First-principles data

Task: estimate the r2SCAN result for Ba1 C1 Ge1 O1 [P3m1] (using the PbGeCO cell parameters).
Answer: mean distance to the nearest neighbour 2.057 Å and mean distance from the Ba site to its 4 nearest neighbours 2.435 Å

As measured, Ge (Fd-3m) has a volume of 22.63 Å³/atom (diffraction).
Task: estimate the MS2 result for diamond-cubic Ge [Fd-3m].
Answer: volume 22.6 Å³ per atom

Task: estimate the PBE result for IrCo [Pm] (-1% biaxial strain in the (010) plane).
Answer: volume 12.7 Å³ per atom

Q: What does PBEsol give for Mo1 O6 W1 [P4cc]?
A: The lattice constant a is 5.212 Å, the lattice constant c is 7.931 Å, the density is 5.793 g/cm³ and the mean distance to the nearest neighbour is 1.818 Å.

When unstrained Fe0.5Ni0.5 (alloy, Fm-3m) is measured, the ordered moment is 2.54 μB (single crystal, for Fe, 300 K, disordered, neutron scattering).
Q: What does PBEsol give for tetrataenite (NiFe) (+3% equibiaxial strain in (110), other strain components zero)?
A: The density of states within about 0.2 eV of the Fermi level is 0.647 states/eV per atom, the mean Fermi velocity is 4.544 10⁵ m/s, the spin polarisation near the Fermi level is -41.47 %, the largest spin moment on one atom is 2.654 μB and the mean in-plane stress, positive in tension is 11.76 GPa.

Task: estimate the rigid-ion Morse (force field) result for tetragonal perovskite BaTiO3 (ε_biax = -2% in the (001) plane) (remark: doubtful).
Answer: energy relative to the unstrained cell 7.089 meV/atom and mean in-plane stress, positive in tension -4.589 GPa

Q: What does vdW-DF-cx give for Mo1 Re1 Se4 [P-6m2]?
A: The density of states within about 0.2 eV of the Fermi level is 0.546 states/eV per atom.

Q: What does LDA give for Mn3S2Se [I-4m2] (-1.2% biaxial strain in the (001) plane) (remark: not the ground state)?
A: The net moment is 2.48 μB per atom.

Q: What does MACE-MPA-0 (machine-learned potential) give for Bi1 Na1 O2 [R-3m]?
A: The lowest optical phonon at the zone centre (negative if imaginary) is -46.97 cm⁻¹.

Q: What does PBE give for Cd5 Mg1 S3 Se3 [P3m1] (ε_biax = -1% in the (0001) plane)?
A: The energy relative to the unstrained cell is 1.672 meV/atom and the mean in-plane stress, positive in tension is -0.847 GPa.

Q: What does PBE give for Co6CuAl [P4/mmm]?
A: The density of states within about 0.2 eV of the Fermi level is 1.264 states/eV per atom, the spin polarisation near the Fermi level is -79.25 % and the largest spin moment on one atom is 1.688 μB.

Q: What does PET-OMat-S (machine-learned potential) give for Au3 Cu1 Sn4 [P2/m]?
A: The bulk modulus is 71 GPa.